Simulation summary

Crystal & Space group & System & Functional & Remark & Result & experiment \\
\hline
PdNiSi₂ (palladium nickel silicide) & P4/mmm & on the lattice of PdNiGa2 & r2SCAN & - & basal-plane resistivity scaling figure of merit (ρ0λ) 9.376 10⁻¹⁶ Ω m²; out-of-plane (c-axis) ρλ product 10.25 10⁻¹⁶ Ω m² & - \\
In₃Al₂GaSb₆ (indium aluminum gallium antimonide) & P31m & -0.75% biaxial strain in the (0001) plane & PBEsol & doubtful: the gap is so narrow that the bands may be crossed or inverted & computed bandgap 0.12 eV & - \\
CaNb₂O₆ (calcium niobium oxide) & C2/m & - & r2SCAN & - & average distance d_avg from Nb to the 6 nearest atoms 2.026 Å & - \\
Cu₂Si (copper silicide) & R3̄m & - & r2SCAN & - & ρph(300 K) in the ab plane 9.576 micro-ohm cm; ρc (phonon-limited, 300 K) 13.13 micro-ohm cm; electron-phonon coupling strength λ 0.433; electronic mean free path ℓ at 300 K 9.865 nm & - \\
V-Cu-Zn compound V₂Cu₃Zn & P4/mmm & - & PET-OMAD-S (machine-learned potential) & - & cell volume per atom 12.1 Å^3/atom & - \\
Pd-Cu-Ga compound PdCu₂Ga & P4/mmm & - & MACE-MPA-0 (machine-learned potential) & - & elastic stiffness constant C44 71.42 GPa; VRH Poisson's ratio 0.342; polycrystalline P-wave velocity 4.681 km/s; isotropic aggregate VS 2.292 km/s; θD from elastic constants 322.0 K & - \\
Pb3SnS4 & P4/mmm & - & PBEsol & - & ΔEf -0.54 eV per atom & - \\
In₂Al₂PAs₃ & R3m & - & HISS & - & computed bandgap 2.00 eV & - \\
Cs₂AgRhCl₆ (cesium silver rhodium chloride) & P3̄m1 & - & vdW-DF3-opt2 & doubtful & conduction-band effective mass 1.33 mₑ & - \\
LiZn2AlS4 & I-42m & - & PBEsol & - & ΔEf -1.06 eV per atom & - \\
3R-MoSe₂ & R3m & - & HSE06+D3 & - & computed lowest direct bandgap 2.021 eV & MoSe2 (P63/mmc): smallest direct gap = 1.57 eV (300 K, A exciton transition energy, exciton binding not added) \\
Ag-Pd-Zn compound Ag₂Pd₃Zn & P4/mmm & - & SevenNet-0 (machine-learned potential) & - & GH 28.07 GPa; modulus of elasticity (Hill average) 78.48 GPa; elastic stiffness constant C11 158.2 GPa; elastic stiffness constant C12 100.3 GPa; elastic stiffness constant C13 123.8 GPa; elastic stiffness constant C33 144.2 GPa & - \\
Pb₇S₂Se₂Te₃ & C2/m & - & r2SCAN & without LO-TO splitting & highest Γ-point phonon frequency 182 cm-1 & - \\
Mg4CuGa & I422 & -1.5% biaxial strain in the (100) plane & LDA & - & density of states within about 0.2 eV of the Fermi energy 0.367 states/eV per atom; half-trace of the in-plane stress tensor (compression negative) -1.025 GPa & - \\
Au₄Si (gold silicide) & I4̄2m & -1.5% uniaxial strain along [110] & PET-OMat-S (machine-learned potential) & - & cell volume per atom 18.4 Å^3/atom & - \\
AgHS & Aem2 & - & rVV10 & - & cell volume per atom 18.8 Å^3/atom & - \\
KSrP & F-43m & - & PBEsol & - & εs 9.9 & - \\
Na₂SnTeO₆ & R3 & -2% uniaxial strain along [0001] & PBEsol & - & lowest Γ-point phonon frequency excluding acoustic modes (imaginary reported as negative) 140.7 cm-1; one-third of the trace of the high-frequency dielectric tensor 3.386; directionally averaged long-wavelength refractive index 1.840; Δn (ne − no) -0.229 & - \\
cubic ZnS & - & -1% uniaxial strain along [001] & r2SCAN & - & lowest Γ-point phonon frequency excluding acoustic modes (imaginary reported as negative) 273.3 cm-1; one-third of the trace of the high-frequency dielectric tensor 5.432; directionally averaged long-wavelength refractive index 2.331; Δn (ne − no) -0.011 & unstrained ZnS (F-43m): refractive index = 2.364 (at 600 nm, minimum deviation in a prism); unstrained ZnS (sphalerite, F-43m): electronic permittivity = 5.2; unstrained ZnS (wurtzite, P63mc): size of the birefringence = 0.004 (single crystal, at 1400 nm) \\
CaIr₂SiGe & I4mm & +2% biaxial strain in the (100) plane & PBEsol & - & density of states within about 0.2 eV of the Fermi energy 0.288 states/eV per atom; ΔE vs. the undeformed cell 10.52 meV/atom; half-trace of the in-plane stress tensor (compression negative) 4.733 GPa & - \\
Ru₂Ge (ruthenium germanide) & P6̄2m & - & r2SCAN & - & cell volume per atom 14.3 Å^3/atom & - \\
NiCu2Al & F-43m & - & HSE06 & - & cell volume per atom 11.9 Å^3/atom & - \\
Hf-Ru-Co compound Hf₄RuCo & I422 & - & HSE06 & - & bulk modulus B0 145 GPa & - \\
Ca₃N₂ (calcium nitride) & P3̄m1 & -1.2% biaxial strain in the (10-10) plane & TPSSh & - & computed lowest direct bandgap 2.588 eV; ΔE vs. the undeformed cell 0.778 meV/atom; half-trace of the in-plane stress tensor (compression negative) -0.499 GPa & unstrained Ca3N2 (α, anti-bixbyite, Ia-3): band gap = 1.55 eV \\